Calculated properties

GFN1-xTB (tight binding) gives W3TaS4Se4 (space group P3m1) a near-Fermi-level density of states (DOS, window half-width ≈ 0.4 eV) of 0.280 states/eV per atom. DFT (PBE) gives Si (space group Ia-3) a volume per atom of 18.5 A^3/atom. Measurements on it find a volume of 18.26 Å³/atom (diffraction). DFT (PBEsol) gives tetragonal BaO3Ti (space group P4mm) ((001) plane strained biaxially by +0.75%) a volume per atom of 12.7 A^3/atom. In the lab, unstrained BaO3Ti (P4mm) shows a volume of 12.86 Å³/atom (diffraction). DFT (PBEsol) predicts that hexagonal As2BNi6 (space group P-62m) (keeping the Ni6BSi2 lattice) has an average distance from each atom to its closest neighbor of 2.204 angstrom and an average of the 9 shortest interatomic distances from the As site of 2.356 angstrom. GW (G₀W₀@PBE) gives perovskite F3KZn ([001] axis strained uniaxially by -1.5%) a calculated minimum direct band gap of 8.984 eV. rSCAN gives orthorhombic nickel hafnium zirconium silicide (Ni4HfZrSi4) (space group Cmmm) a near-Fermi-level density of states (DOS, window half-width ≈ 0.2 eV) of 0.497 states/eV per atom. rev-vdW-DF2 predicts that rhombohedral C3GeSn4 (space group R3m) has a crystal density of 6.372 g/cm³, an average distance from each atom to its closest neighbor of 2.257 angstrom, an a-axis length of 3.712 angstrom, a lattice constant c of 38.24 angstrom and a first-shell ⟨d⟩ at the Sn site of 2.240 angstrom. DFT-LDA gives hexagonal Ni4CuAl5 intermetallic (space group P-6m2) a volume per atom of 12.0 A^3/atom. HSE06@PBE gives cubic INa3O (space group Pm-3m) ((001) plane strained biaxially by +2.4%) a calculated minimum direct band gap of 3.336 eV. MACE-MPA-0 (machine-learned potential) gives L12 Ni3Si a polycrystalline shear modulus in the Voigt-Reuss-Hill approximation of 96.77 GPa, a VRH-averaged elastic modulus E of 251.7 GPa, an elastic stiffness constant C11 of 292.1 GPa, an elastic stiffness constant C12 of 169.1 GPa and an elastic stiffness constant C44 of 131.2 GPa. Experiment gives Ni3Si (Pm-3m) a Young's modulus of 139.3 GPa. DFT (PBEsol) gives a 2D slab of BiSbTe3 (-0.5% in-plane biaxial strain) an average distance from each atom to its closest neighbor of 3.035 angstrom, a height difference Δz between the highest and lowest atoms of 7.470 angstrom, a min. Bi–1NN distance of 3.031 angstrom and a maximum first-shell Bi–neighbour separation r_max of 3.221 angstrom. PBEsol+D3 gives rhombohedral Cd2GeO6Sn (space group R3) a calculated minimum direct band gap of 1.459 eV.